ordered Mg$_{0.25}$Cd$_{0.25}$Zn$_{0.5}$Te in #8; DFT-PBEsol (remark: without LO-TO splitting); highest zone-center phonon: 275 cm-1
ordered Mg$_{0.5}$Zn$_{0.5}$SiO$_{3}$ in #146; MACE-MPA-0+D3(BJ) (machine-learned potential) (remark: without LO-TO splitting); highest zone-center phonon: 771 cm-1
Co3 Fe2 Pd3 in #47; EAM (force field) (remark: without LO-TO splitting); highest zone-center phonon: 260 cm-1
SrZrO3 in R3m; DFT-PBE (remark: without LO-TO splitting); highest zone-center phonon: 544 cm-1
ordered Cd$_{0.5}$Zn$_{0.5}$S$_{0.5}$Se$_{0.5}$ in #156, uniaxial strain ∥ [0001]: -2.4%, transverse dimensions constant; DFT (LDA) (remark: without LO-TO splitting); highest zone-center phonon: 298 cm-1
Ag1 Cu1 In4 in #97, +1% [001] uniaxial strain; DFT-PBEsol (remark: without LO-TO splitting); highest zone-center phonon: 184 cm-1
Ba1 Cl1 N1 Sr1 in #160, lattice parameters set to BaSrNBr values; DFT-PBE (remark: without LO-TO splitting); highest zone-center phonon: 356 cm-1
zinc-blende CuCl in #216; GFN1-xTB (tight binding) (remark: without LO-TO splitting); highest zone-center phonon: 218 cm-1 [experimental value: highest zone-centre phonon 166 cm⁻¹ (4.2 K, inelastic neutron scattering)]